formula & symmetry & case & functional & remark & top zone-centre optical mode [1/cm] & observed \\
\hline
tetragonal KLaO6Zr2 & P4/mmm & - & SevenNet-l3i5 (machine-learned potential) & without LO-TO splitting & 734 & - \\
Hg2MgSTe2 & Imm2 & - & DFT-LDA & doubtful: the pseudopotential, basis or grid may have caused an error; without LO-TO splitting & 318 & - \\
In3GaAl2N6 & P3m1 & - & PET-OMat-S (machine-learned potential) & without LO-TO splitting & 751 & - \\
tetragonal AlBSb2 & P-4m2 & uniaxial strain ∥ [110]: +1.2% & DFT (PBE) & without LO-TO splitting & 501 & - \\
Mg3ZnO4 & P4/mmm & at 20 GPa & DFT (PBEsol) & without LO-TO splitting & 662 & - \\
cubic CsHgCl3 & Pm-3m & +1.5% uniaxial strain along [110] & DFT (PBE) & without LO-TO splitting & 194 & - \\
Hg2SeTe & P-4m2 & - & PET-OMat-S (machine-learned potential) & without LO-TO splitting & 134 & - \\
β-CSi & - & -0.5% biaxial strain parallel to (111) & GFN1-xTB (tight binding) & without LO-TO splitting & 698 & unstrained CSi (3C (zinc blende), F-43m): highest zone-centre phonon 797.5 cm⁻¹ (292 K, FTIR reflectance) \\
orthorhombic MgPb & Pmma & +3% biaxial strain parallel to (001) & DFT (PBE) & without LO-TO splitting & 183 & - \\
tetragonal Bi2GeTe4 & I-4m2 & - & PET-OMat-S (machine-learned potential) & without LO-TO splitting & 105 & Bi2GeTe4 (R-3m): highest zone-centre phonon 159.8 cm⁻¹ (single crystal, 4 K, Raman scattering) \\
monoclinic ordered Ga0.2Al0.8Sb & Cm & - & MACE-MPA-0 (machine-learned potential) & without LO-TO splitting & 283 & - \\
Mg2CdZnO4 & P4mm & +1.6% uniaxial strain along [110] & MACE-MPA-0 (machine-learned potential) & without LO-TO splitting & 535 & - \\
hcp Au & P63/mmc & - & EAM (force field) & without LO-TO splitting & 117 & - \\
monoclinic Au2Ni3Sb2 & Cm & - & MACE-MPA-0 (machine-learned potential) & without LO-TO splitting & 196 & - \\
monoclinic CMo2N2Ta & Cm & - & PET-OMat-S (machine-learned potential) & without LO-TO splitting & 673 & - \\
hexagonal AgCuN & P63/mmc & - & DFT (PBEsol) & without LO-TO splitting & 513 & - \\
Ni3Zn3In2 & Pmm2 & - & MACE-MPA-0 (machine-learned potential) & without LO-TO splitting & 201 & - \\
rhombohedral ordered In0.75Ga0.25As & R3m & constrained to the In3GaP4 lattice & DFT (PBEsol) & without LO-TO splitting & 282 & - \\
PtNi3GeSi3 & Pm & - & MACE-MPA-0 (machine-learned potential) & without LO-TO splitting & 362 & - \\
hcp Cu & - & +0.8% biaxial strain parallel to (0001) & SevenNet-0 (machine-learned potential) & without LO-TO splitting & 239 & - \\
cubic CGa4 & P-43m & - & rev-vdW-DF2 & without LO-TO splitting & 436 & - \\
trigonal Mg6Se5Te & P3m1 & - & SevenNet-0 (machine-learned potential) & without LO-TO splitting & 291 & - \\
orthorhombic C2TaTi & Pmmn & applied [001]–[100] shear of +3% & PET-MAD-S 1.6 (machine-learned potential) & without LO-TO splitting & 659 & - \\
RbOH & Cmcm & +2% biaxial strain in the (001) plane, other dimensions held & PET-OMat-S+D3(BJ) (machine-learned potential) & without LO-TO splitting & 3716 & - \\